DFT results

MACE-MPA-0 (machine-learned potential) run on Heusler HfPd₂Sn (Fm3̄m, no. 225) finished: E_form = -0.71 eV/atom
r²SCAN+D3(BJ) run on ordered ReS₁.₅Te₀.₅ (P1̄, no. 2), I-for-S substitution (site 2 of 3), 1 of 18 replaced finished: total spin moment ms of the cell = 1 μ_B, maximum local spin moment = 0.468 μ_B
r2SCAN run on CuGe₃V₁₂ (Pmmm, no. 47), neutral vanadium vacancy (site 1 of 5), 32-atom supercell finished: average outward breathing displacement of the defect's nearest neighbours = -0.002 angstrom, maximum host-atom displacement = 0.271 angstrom
r²SCAN+SOC run on Ir₃Mo₂PtW₂ (Pmm2, no. 25), neutral antisite Pt on the Mo sublattice, 32-atom supercell finished: mean density of states in a window of roughly ±0.4 eV centred on EF = 0.553 states/eV per atom
PBEsol run on wolframite-type InVO4 (P2/c), Pb substituting for In, 1 in 4 finished: substitutional energy = 1.87 eV
r2SCAN run on CaPd2GaGe (P4/nmm), (100) surface, 8.3 Å film finished: average nearest-neighbour interatomic distance = 2.598 angstrom, film thickness t from the outermost nuclear positions = 6.602 angstrom, minimum interatomic distance = 2.427 angstrom
PBEsol run on In₂Pt, slab model of the (101) surface, film thickness ~11 Å (remark: doubtful) finished: mean density of states in a window of roughly ±0.2 eV centred on EF = 0.456 states/eV per atom
r²SCAN+rVV10 run on β-GaSe, Ni-for-Ga substitution, 1 of 16 replaced (remark: doubtful: the run may have ended in a false, metastable or unconverged electronic or spin state) finished: substitutional energy = 1.89 eV
PET-OMAD-S (machine-learned potential) run on BBaIr₂P (I4mm, no. 107), Ga-for-B substitution, 1 of 5 replaced finished: substitutional energy = -0.23 eV
PBEsol run on SSiU(100) surface (P4/nmm, no. 129), 3.7 Å slab finished: mean density of states in a window of roughly ±0.2 eV centred on EF = 1.631 states/eV per atom, spin polarisation of the electronic states near the Fermi level = 77.01 %, maximum local spin moment = 1.947 μ_B
r2SCAN run on AlC₂Nb₂W (P6₃mc, no. 186) finished: lattice constant a = 3.080 angstrom, lattice parameter c = 19.02 angstrom
HSE06 run on IrTaTi₂(110) surface (P4/mmm, no. 123), 6.5 Å slab finished: mean density of states in a window of roughly ±0.2 eV centred on EF = 0.560 states/eV per atom
rVV10 run on Cl₂HTl (P2₁/m, no. 11), In-for-Tl substitution, 1 of 8 replaced finished: substitutional energy = 0.29 eV
r2SCAN run on CGeTi₂ (R3̄m, no. 166) finished: lattice constant a = 3.092 angstrom, lattice parameter c = 19.46 angstrom
r2SCAN run on Sc4AsSb3 (Cmmm), neutral Sc vacancy (next to 2 As and 4 Sb), 32-atom cell, from the pure elements finished: E_f = 4.37 eV
PBEsol run on Sr2Pt4Zn3In (P-4m2), Ga substituting for In, 1 in 4 finished: substitutional energy = -0.49 eV
PBEsol run on HoIn₃ (Pm3̄m, no. 221) finished: volume = 23.7 Å³/atom [lab value: volume 23.86 Å³/atom (diffraction)]
HSE06 run on C₂Hf₃N (P3̄m1, no. 164), neutral antisite N on the C sublattice, 54-atom cell, μi = μi(pure element) (remark: doubtful: it includes the strain energy of another functional's geometry) finished: E_f = -1.55 eV
HSE06 run on BaFMgP (P4/nmm, no. 129) finished: volume = 22.2 Å³/atom
r2SCAN run on Mg₃SSe₃Sn (Cm, no. 8) finished: volume = 21.6 Å³/atom
r2SCAN run on MgO₄S(100) surface (I4̄, no. 82), 5.2 Å slab finished: calculated Eg = 6.37 eV
rVV10 run on SSe₉Sn₃Ti₂ (P1, no. 1), neutral antisite S on the Se sublattice (site 8 of 9), 30-atom supercell finished: average outward breathing displacement of the defect's nearest neighbours = -0.053 angstrom, maximum host-atom displacement = 0.113 angstrom
r2SCAN run on NaRhS2 (R-3m) finished: calculated largest spacing between adjacent energy levels near the Fermi level = 1.172 eV, calculated energy of the lowest unoccupied state relative to the highest occupied state = 1.172 eV
PET-OMAD-S+D3(BJ) (machine-learned potential) run on HfTiPt2Se8 (C2), sheet, 2 layers finished: cleavage energy = 0.75 J/m2
r2SCAN run on Br₆CsMnSc (P312, no. 149) finished: magnetic moment = 0.56 μB per atom
HISS run on CrRh(110) surface (P4/mmm, no. 123), 9.2 Å slab finished: E_vac − EF = 4.42 eV
optB88-vdW run on Ge₄LaNi₆ (P6̄m2, no. 187), Zn-for-Ge substitution (9-fold site), 1 of 12 replaced finished: mean density of states in a window of roughly ±0.4 eV centred on EF = 0.589 states/eV per atom
PBEsol run on AuCuRb₂Te₂, slab model of the (100) surface, around 8 Å in thickness, indices relative to the ordered structure's axes finished: CBM depth below vacuum = 2.22 eV
r²SCAN+D3(BJ) run on Sr5Ga2 (C2/c), (100) surface, 9.0 Å film finished: mean density of states in a window of roughly ±0.2 eV centred on EF = 1.011 states/eV per atom
optB86b-vdW run on CuIr₅MoW₅ (Pm, no. 6) finished: mean density of states in a window of roughly ±0.4 eV centred on EF = 0.605 states/eV per atom
SG4 run on Au₃Cu₂Zr₃ (P6̄2m, no. 189) finished: mean density of states in a window of roughly ±0.4 eV centred on EF = 0.909 states/eV per atom
HSE06 run on MoTe₂ (P6̄m2, no. 187), ultrathin sheet, 2-layer slab finished: valence band maximum below the vacuum level = 5.13 eV [lab value: MoTe2 (P63/mmc): ionisation energy 4.9 eV ((0001) face, photoemission)]